DFT results

PBEsol gives hexagonal Mn-Sn compound Mn3Sn (space group P63/mmc) (without spin polarization) an a of 5.396 Å, a length of lattice vector c of 4.103 Å, a mass per unit volume of 9.099 g/cm3 and a mean NN distance of 2.454 Å.
PBE predicts that orthorhombic zinc nickel oxide ZnNi2O4 (space group Imma) has a volume per atom of 10.2 A^3/atom.
PBE gives a sheet of InSbTe3 (-2% uniaxial strain along the shortest lattice vector) (remark: doubtful: the cells may differ in a second way, such as a distortion that only some of them made, so their differences needn't come from the stated change) an electron affinity χ of 4.54 eV.
MACE-MPA-0 (machine-learned potential) predicts that monoclinic TiSi2O6 (space group C2) ([010] axis strained uniaxially by -2%) has a strain energy of 1.280 meV/atom and a tension-positive uniaxial stress of -1.361 GPa.
LAK gives rhombohedral ZrSiC2 (space group R3m) (under 5 GPa) a directional harmonic mean hole mass ⟨1/m_h*⟩⁻¹ of 0.792 m₀.
Experiment gives Mn2AlB2 (Cmmm) an ordered moment of 0.71 μB (for Mn, 1.6 K, neutron powder diffraction). LDA predicts that Mn2AlB2 MAB phase has a mean density of states in a window of roughly ±0.2 eV centred on E_F of 0.693 states/eV per atom and a highest spin moment of any atom of 0.000 Bohr magnetons.
PBE+U predicts that monoclinic cobalt vanadium fluoride CoVF5 (space group C2/c) has a magnetic moment per atom of 0.14 μ_B/atom.
PBEsol predicts that a sheet of Mo4Se7S (+2% biaxial strain in its plane) has a directional harmonic mean hole mass ⟨1/m_h*⟩⁻¹ of 0.585 m₀, a strain energy of 9.946 meV/atom and an average in-plane stress (tensile positive) of 2.676 N/m.
PET-OMAD-S (machine-learned potential) gives tetragonal Au-Ag-In-Sn compound AuAg9InSn (space group P4mm) (remark: without LO-TO splitting) a maximum zone-center phonon frequency (no LO-TO splitting) of 162 cm-1.
r2SCAN gives tetragonal barium zirconium tin oxide Ba4Zr3SnO12 (space group P4/mmm) a formation energy per atom of -3.32 eV atom⁻¹.
LDA gives orthorhombic hafnium zirconium oxide Hf3ZrO8 (space group Pmm2) a m_e* of 0.84 m₀.
PET-OMAD-S (machine-learned potential) predicts that In3La3TlGa2 (space group P-6) has a volume per atom of 25.7 A^3/atom.